Computed values

crystal, space group, case, experiment, theory, remark, result
K2SrNiN6O12, Fm-3, at 4.5 GPa, -, DFT (r2SCAN), -, magnetic moment per atom 0.09 μB per atom
Ge₂PbC₃, -, "isolated sheet, isotropic in-plane strain of +2.4%", -, DFT-PBE, -, average DOS within approximately ±0.2 eV of the Fermi level 0.154 states/eV per atom
cubic BaTiO₃, Pm3̄m, 4.5 GPa, "BaTiO3 (Pm-3m) at ambient pressure: band gap 3.41 eV (thermal gap from high-temperature equilibrium conductivity (above 600 C), conductivity minimum vs PO2)", GW (G₀W₀@PBE), -, computed energy gap 3.09 eV
CdZn₅Te₆, Amm2, -, -, SevenNet-0+D3(BJ) (machine-learned potential), doubtful: it relaxed to a cell whose proportions differ from the given one's by over 8%, E_f -0.13 eV atom⁻¹
W₂TiVSe₈, Cmm2, -, -, PET-OMAD-S (machine-learned potential), -, cell volume per atom 20.9 Å3/atom
MgAgZn₂, Fm3̄m, 8 GPa, -, DFT-PBEsol, -, min. optical phonon freq. at Γ (imag. as negative) 144.7 1/cm
HfZrTi₂O₈, Cmm2, -, -, DFT-PBE, -, lattice constant a 6.732 angstrom; b-axis length 6.746 angstrom; c-axis length 6.224 angstrom; D_calc 5.798 g/cm^3; average nearest-neighbor distance 1.987 angstrom
B2 KI, -, +2.4% isotropic strain within the (110) plane, unstrained KI (Fm-3m): volume 43.78 Å³/atom (diffraction), DFT-PBEsol, -, cell volume per atom 38.9 Å3/atom
ordered Ga₀.₇₅Al₀.₂₅As, P4̄m2, -1% isotropic strain within the (001) plane, -, r2SCAN+D3(BJ), -, min. optical phonon freq. at Γ (imag. as negative) 70.75 1/cm
pyrochlore AgTaO3, Fd-3m, +1.2% biaxial strain in the (110) plane, unstrained AgTaO3 (R3c): volume 12.10 Å³/atom (diffraction), DFT (r2SCAN), -, cell volume per atom 14.3 Å3/atom
Al₂CS, R3m, [11̄00] axis strained uniaxially by -0.5%, -, DFT-PBE, -, strain energy 0.284 meV atom⁻¹; uniaxial tensile stress (negative in compression) -0.935 GPa
TiFe, Pm-3m, -, -, DFT-PBEsol, -, B_0 211 GPa
tetragonal PtO, -, -, -, HSEsol, -, "computed direct gap E_g,dir 0.904 eV"
La₂FeNiO₆, P2₁/c, -, -, PBE+U, -, E_f -2.68 eV atom⁻¹
Ga₆AlP₂As₅, Cm, [100] axis strained uniaxially by +1%, -, SevenNet-l3i5 (machine-learned potential), -, strain energy 0.469 meV atom⁻¹; uniaxial tensile stress (negative in compression) 0.671 GPa
Nb3CrN4, Imm2, at 6 GPa, -, DFT-PBEsol, -, cell volume per atom 9.8 Å3/atom
CoIr₂Si₆, I4/mmm, -, -, PET-OMat-S (machine-learned potential), -, cell volume per atom 14.7 Å3/atom
B1 TiC, -, -, volume 10.13 Å³/atom (diffraction), DFT-PBE, -, cell volume per atom 10.2 Å3/atom
wurtzite ZnS, -, +1.5% isotropic strain within the (101̄0) plane, "unstrained ZnS (2H, P63mc): band gap 3.91 eV (2 K, gap at Gamma)", HSE06@PBE, -, computed energy gap 3.26 eV
ordered Hg₀.₇₅Zn₀.₂₅Te, P4̄m2, "(001) plane strained biaxially by +2.4%, remaining dimensions unchanged", -, Stillinger-Weber (force field), -, strain energy 11.10 meV atom⁻¹; mean in-plane stress σ_∥ (positive = tensile) 2.204 GPa
Bi2Te3, R-3m, "+2.4% biaxial strain in the (0001) plane, other dimensions held", -, PBE+D3, -, strain energy 10.45 meV atom⁻¹; mean in-plane stress σ_∥ (positive = tensile) 1.930 GPa
Cr₄C₃N, Pm3̄m, -, -, DFT (r2SCAN), not the ground state; doubtful, cell volume per atom 8.9 Å3/atom
TiSiO4, I-4, +0.5% biaxial strain in the (110) plane, -, rigid-ion Morse (force field), -, cell volume per atom 20.1 Å3/atom
Sn3GeTe4, R3m, +2.4% biaxial strain in the (10-10) plane, -, PET-OMat-S (machine-learned potential), -, cell volume per atom 33.3 Å3/atom
PbCdSTe, P4/mmm, at 2 GPa, -, revPBE, -, average DOS within approximately ±0.2 eV of the Fermi level 0.138 states/eV per atom
Sc₃GaC, Pm3̄m, -, -, RPBE, -, cell volume per atom 18.5 Å3/atom
Nb₃AlC₂, P6₃/mmc, -, -, DFT (r2SCAN), -, cell volume per atom 13.4 Å3/atom
FeCoPtNi, Pmmm, strained +3% in shear between [010] and [100], -, EAM (force field), -, strain energy 3.042 meV atom⁻¹; tangential stress 2.781 GPa
In₃AsSb₂, Imm2, -, -, PET-MAD-S 1.6 (machine-learned potential), -, cell volume per atom 32.6 Å3/atom
BaSrZr₂O₆, Pmm2, -, -, MACE-MPA-0 (machine-learned potential), without LO-TO splitting, top zone-centre optical mode 746 1/cm
wurtzite CdTe, -, relaxed from Cmc2_1, -, r2SCAN+D3(BJ), -, E − E_WZ 0.00 meV atom⁻¹
CdGe₄S₅, I4/mmm, -, -, DFT-PBEsol, -, D_calc 4.874 g/cm^3; average nearest-neighbor distance 2.651 angstrom; lattice constant a 3.786 angstrom; c-axis length 26.78 angstrom; mean distance between the cadmium site and the 6 closest atoms 2.688 angstrom